{"compound": "nickel copper arsenide NiCu3As2", "space_group": "P-4m2", "method": "LDA", "average volume per atom [Å^3/atom]": 13.0}
{"compound": "ordered MoTiSi1.5Ge0.5", "space_group": "Pm", "system": "+1% isotropic strain within the (001) plane", "method": "PBEsol", "average volume per atom [Å^3/atom]": 15.0}
{"compound": "intermetallic Ni3Sn4", "space_group": "C2/m", "method": "PET-OMAD-S (machine-learned potential)", "average volume per atom [Å^3/atom]": 17.4, "experimental value": "volume 17.86 Å³/atom (diffraction)"}
{"compound": "cerium bismuth oxide Ce2BiO2", "space_group": "I4/mmm", "system": "-1.5% isotropic strain within the (100) plane", "method": "PET-OMat-S (machine-learned potential)", "average volume per atom [Å^3/atom]": 20.9, "experimental value": "unstrained Ce2BiO2 (I4/mmm): volume 22.35 Å³/atom (diffraction)"}
{"compound": "intermetallic MnFe3Ni3Co", "space_group": "Pmm2", "method": "PBEsol", "average volume per atom [Å^3/atom]": 11.0}
{"compound": "ordered Mg0.75Zn0.25O", "space_group": "Pm-3m", "system": "uniaxial strain ε = -0.5% along [110]", "method": "PBE+D3", "average volume per atom [Å^3/atom]": 9.7}
{"compound": "manganese palladium antimonide MnPd2Sb", "space_group": "P4/mmm", "system": "ordered P4/mmm structure with 33% unlike-atom pairs", "method": "PBE", "average volume per atom [Å^3/atom]": 17.2, "experimental value": "MnPd2Sb (Fm-3m): volume 16.57 Å³/atom (diffraction)"}
{"compound": "ordered Sr0.5Ca0.5Mg2", "space_group": "P6_3mc", "system": "-4.5% isotropic strain within the (0001) plane", "method": "PET-OMat-S (machine-learned potential)", "average volume per atom [Å^3/atom]": 27.7}
{"compound": "ordered Si0.125Ge0.875", "space_group": "Pmm2", "system": "+1% isotropic strain within the (001) plane", "method": "MACE-MPA-0 (machine-learned potential)", "average volume per atom [Å^3/atom]": 23.4}
{"compound": "Mg3Mn4O7", "space_group": "Immm", "method": "PBEsol", "average volume per atom [Å^3/atom]": 10.0}
{"compound": "hafnium molybdenum titanium nitride HfMoTiN3", "space_group": "Imm2", "system": "+2% isotropic strain within the (001) plane", "method": "PBE", "average volume per atom [Å^3/atom]": 10.8}
{"compound": "TaMoS3Se", "space_group": "P3m1", "system": "+1% uniaxial strain along [1-100]", "method": "LDA", "average volume per atom [Å^3/atom]": 18.3}
{"compound": "intermetallic RuW7", "space_group": "Im-3m", "method": "PBEsol", "average volume per atom [Å^3/atom]": 15.4}
{"compound": "ThFe2", "space_group": "Fd-3m", "system": "at 9 GPa", "method": "r2SCAN+rVV10", "average volume per atom [Å^3/atom]": 15.9, "experimental value": "ThFe2 (I4/mmm) at ambient pressure: volume 26.69 Å³/atom (diffraction)"}
{"compound": "ordered Sn0.5Ge0.5C7", "space_group": "P-4m2", "system": "under 4 GPa pressure", "method": "PET-OMAD-S (machine-learned potential)", "average volume per atom [Å^3/atom]": 7.4}
{"compound": "Mg2CdSn5O8", "space_group": "Pm", "method": "PBE+D3(BJ)", "average volume per atom [Å^3/atom]": 17.1}